Computed values

1. BaLaP2Pd2 (#164), biaxial ε∥ = -3.6%, (0001) plane: PBEsol+DMFT largest long-lived d-shell local moment in the paramagnetic state 0.018 μB, largest instantaneous d-shell magnetic moment 0.713 μB, mass enhancement factor 1.013
2. CoCuRh4Ru2 (#21): PBEsol atomic volume 12.9 A^3/atom
3. AmBr3 (#176): HSE06 magnetic moment per atom 1.50 μ_B/atom
4. ZnWN2 (P63/mmc): r2SCAN+SOC hole eff. mass (directional harmonic avg.) 0.666 m₀
5. NaLi2MoO4 (I-42m): LAK largest local magnetic moment (spin contribution) 0.752 μB
6. Al3As2In4P5 (#160), under an applied pressure of 6 GPa: HSE06 volumetric strain -6.786 %
7. L12 Pd3Ti: BLYP atomic volume 15.9 A^3/atom [measured: volume 13.94 Å³/atom (diffraction)]
8. In2Ir (#225): BEEF-vdW frequency of the lowest Γ-point optical mode (negative values denote imaginary frequencies) 129.9 cm⁻¹